Calculated properties

1. w-AlN, ε_biax = -0.8% in the (10-10) plane: PBE+D3(BJ) (remark: without LO-TO splitting) highest-frequency Γ mode without LO–TO splitting 735 cm⁻¹ [experimental value: AlN (F-43m): highest zone-centre phonon = 646 cm⁻¹ (film, infrared spectroscopic ellipsometry)]